First-principles data

Bi₂CdS₄ (bismuth cadmium sulfide) [I4̄2d, tetragonal], pressure: 4 GPa / DFT-PBE / lattice constant a 9.216 Å / lattice constant c 8.113 Å / density 6.348 g/cm³ / mean distance to the nearest neighbour 2.640 Å / shortest distance from Cd to its first shell of neighbours 2.611 Å / longest distance from Cd to its first shell of neighbours 2.611 Å
MgRu2 [Fd-3m] / SevenNet-0 (machine-learned potential) (remark: without LO-TO splitting) / top optical phonon 366 cm⁻¹
V₃Co₃AsP [C2, monoclinic] / DFT-PBE / lattice constant a 12.49 Å / lattice constant b 4.921 Å / lattice constant c 8.942 Å / β of the conventional cell 134.2 °
Y₂O₃ (yttrium oxide) [P4̄m2, tetragonal] / DFT-HSE06 / theoretical band gap 3.1 eV [measured: Y2O3 (cubic, Ia-3): band gap = 5.6 eV]
LaAgOSe [P3m1] / DFT-PBEsol / volume 23 Å³ per atom
intermetallic RuRhPtNi [Pmmm, orthorhombic] / SevenNet-0 (machine-learned potential) / shear modulus (Hill average) 74.51 GPa / Young's modulus (Hill average) 203.6 GPa / Poisson's ratio (Hill average) 0.366 / longitudinal speed of sound in a polycrystal 5.039 km/s / transverse speed of sound in a polycrystal 2.316 km/s / elastic Debye temperature 324.9 K
SrSnHfTiO₆ [F4̄3m, cubic] / DFT-PBE / volume 13 Å³ per atom
MgNi₂AgGe₂ (magnesium nickel silver germanide) [Pmn2₁, orthorhombic], +3.38% shear deformation between [100] and [010] / PW91 / density of states within about 0.4 eV of the Fermi level 0.404 states/eV per atom
Sn8SSe7 [Pm] / DFT-HSE06 / theoretical smallest direct gap 1.074 eV
HfSn₃O₈ (hafnium tin oxide) [Pmmm, orthorhombic], +2.25% shear deformation between [100] and [001] / rev-vdW-DF2 / theoretical band gap 1.3 eV
LiBiSn₂O₆ (lithium bismuth tin oxide) [P4/mmm, tetragonal] / mBJ (remark: doubtful) / hole mass (harmonic mean over directions) 2.041 m_e
CdO [F-43m], +1.5% biaxial strain in the (001) plane / LAK (remark: doubtful: the differences between the cells may be largely numerical noise or rounding; without LO-TO splitting) / top optical phonon 348 cm⁻¹ [measured: unstrained CdO (rocksalt, Fm-3m): highest zone-centre phonon = 262 cm⁻¹ (infrared measurements)]
fcc In / DFT-PBE / bulk modulus 35 GPa [measured: In (fct, I4/mmm): bulk modulus = 41.1 GPa]
ZrNb₂N₃ (zirconium niobium nitride) [P3̄m1, trigonal] / DFT (LDA) / density of states within about 0.2 eV of the Fermi level 0.420 states/eV per atom
RbCaBr2I [Pmma] / DFT-PBE / lowest optical phonon at the zone centre (negative if imaginary) -29.13 cm⁻¹
intermetallic LaPdGa₂ [Cmmm, orthorhombic], pressure: 9 GPa / DFT-r2SCAN / lattice constant a 4.176 Å / lattice constant b 17.98 Å / lattice constant c 4.187 Å / density 8.128 g/cm³ / mean distance to the nearest neighbour 2.649 Å / mean distance from the Pd site to its 6 nearest neighbours 2.562 Å
Cs2Ge2Cl3Br3 [P-4m2] / PET-OMAD-S (machine-learned potential) / volume 31 Å³ per atom
Sn₂BiTaO₆ (tin bismuth tantalum oxide) [Fm3̄m, cubic] / WC (remark: doubtful: it includes the strain energy of another functional's geometry) / energy of formation -1.5 eV per atom
CoAsO₃ [R3c, rhombohedral] / DFT-PBEsol / volume 10 Å³ per atom
zircon-type LaPO₄ / DFT-r2SCAN / theoretical smallest direct gap 5.745 eV [measured: LaPO4 (P21/c): band gap = 8.7 eV]
SnSi4C5 [R3m], +3% biaxial strain in the (0001) plane, other dimensions held / DFT-HSE06 / theoretical smallest direct gap 3.518 eV
intermetallic SnPd₃ [Pm3̄m, cubic], constrained to the CoPd₃ lattice / DFT-PBE / theoretical band gap 0.0 eV
intermetallic PdAu [Pm3̄m, cubic], constrained to the PdCu lattice / WC / density of states within about 0.2 eV of the Fermi level 0.514 states/eV per atom
Ba₃Sr₃Sn₂S₂ (barium strontium tin sulfide) [P4̄m2, tetragonal] / DFT-PBEsol / volume 38 Å³ per atom
dhcp Pd [P63/mmc] / PET-OMat-S (machine-learned potential) (remark: without LO-TO splitting) / top optical phonon 209 cm⁻¹
ZrNiSi₄ (zirconium nickel silicide) [P2/c, monoclinic] / PW91 (remark: doubtful: it includes the strain energy of another functional's geometry) / energy of formation -0.3 eV per atom
HgBiSeS₂, two-dimensional crystal / LAK / ionization potential 5.2 eV
SnSi3O8 [C2] / PBE0@PBE / theoretical band gap 6.2 eV
MnCoSeTe [P3m1, trigonal], under uniaxial strain of +1.5% in the [0001] direction / DFT-r2SCAN / net moment 1.5 μB per atom
Ba2ScNbO6 [P4/mmm] / PW91 / energy of formation -3.1 eV per atom
AlVSi₂S₂ [P4mm, tetragonal] / SevenNet-l3i5 (machine-learned potential) / energy of formation -0.4 eV per atom
tetragonal perovskite BaTiO₃ / DFT-PBEsol / lattice constant a 3.959 Å / lattice constant c 4.037 Å / density 6.119 g/cm³ / mean distance to the nearest neighbour 2.089 Å [measured: a = 3.98, c = 4.03 Å (tetragonal), density = 6.02 g/cm³ (tetragonal, calculated from crystal structure)]